Pb2Nb2O3(SeO3)4 in C2/c, no. 15 by LDA → a-axis length 26.401 Å, lattice parameter b 6.853 Å, lattice constant c 7.527 Å, ∠(a, c) 93.79 °
zincblende indium arsenide, after r2SCAN+rVV10 structural relaxation by G0W0@r2SCAN → calculated lowest direct bandgap 0.39 eV [expt.: band gap = 0.36 eV]
YNiAl2 in Cmcm, no. 63 by LAK → mean atomic volume 18.1 Å3/atom
face-centered cubic lead by vdW-DF-cx → compressional wave velocity vp 2.38 km/s, shear-wave speed 1.07 km/s, Debye temperature 113 K [expt.: longitudinal speed of sound = 2160 m/s, or 2.16 km/s (293 K), transverse speed of sound = 0.86 km/s (298 K), Debye temperature = 88 K (approximate value)]
Zr2SnC MAX phase in P63/mmc by optB86b-vdW → incompressibility 136 GPa
benitoite-type BaTiSi3O9 by r2SCAN0 → stiffness matrix element C33 239 GPa, stiffness matrix element C44 63.2 GPa, stiffness matrix element C66 68.0 GPa
chalcopyrite cadmium germanium phosphide in I-42d, no. 122 by r2SCAN+rVV10 → E_coh 3.28 eV atom⁻¹
PrAs (praseodymium arsenide) in Fm-3m, no. 225 by vdW-DF-cx → mean atomic volume 27.2 Å3/atom [expt.: volume = 26.96 Å³/atom (diffraction)]
Pb2MnO4 in P-421c, no. 114 by PBE → mean atomic volume 15.8 Å3/atom [expt.: volume = 14.98 Å³/atom (diffraction)]
B1 lanthanum monosulfide by r2SCAN0 → ωTO(Γ) 267 cm⁻¹
CrOCl (chromium(III) oxychloride) in Pmmn, no. 59 by HSE06+D3 → calculated lowest direct bandgap 3.56 eV [expt.: band gap = 3.2 eV]
MoPt2-type VPt2 by revPBE → formation enthalpy -0.55 eV atom⁻¹ [expt.: formation enthalpy = -0.3856 eV/atom (direct synthesis calorimetry at 1473 K)]
Ca2N (dicalcium nitride) in R-3m, no. 166 by RPBE, Reuss's bound, as under hydrostatic pressure → incompressibility 30 GPa [expt.: bulk modulus = 45 GPa (synchrotron powder XRD in a diamond-anvil cell at room temperature)]
W5B21 in P63/m by PBE+D3 → effective isotropic shear modulus μ 254 GPa, E_iso 593 GPa, ν (polycrystalline) 0.165
Sr2CuO2Br2 in I4/mmm, no. 139 by r2SCAN+D4 (remark: in its own antiferromagnetic order) → net magnetic moment μ 0.00 μB per atom
Ba2InSbSe5 in Cmc21 by HSE06+D3 → calculated bandgap energy 1.50 eV [expt.: band gap = 1.92 eV (powder)]
α-KHF2 in I4/mcm by r2SCAN (remark: the highest of several in any direction) → LO(Γ) frequency 1785 cm⁻¹
HoMnO3 (holmium manganite) in P63cm, no. 185 by PBE → formation enthalpy -2.68 eV atom⁻¹
BiVO2(SeO3)2 in P21/c, no. 14 by optB86b-vdW → mean atomic volume 13.8 Å3/atom [expt.: volume = 13.71 Å³/atom (293 K, diffraction)]
willemite (zinc silicate) by PBE → formation enthalpy -2.03 eV atom⁻¹ [expt.: formation enthalpy = -1636.7 kJ/mol (298 K)]
EuTiO3 in Pm-3m, on the r2SCAN structure by mBJ → calculated bandgap energy 0.00 eV
Li2EuGeS4 in I-42m, no. 121 by RPBE → net magnetic moment μ 0.88 μB per atom
sulvanite Cu3VS4 by PBE → formation enthalpy -0.62 eV atom⁻¹
GdMnO3 in Pnma by HSEsol → Debye temperature 491 K [expt.: Debye temperature = 474 K (calorimetric, approximate, from low-temperature specific heat)]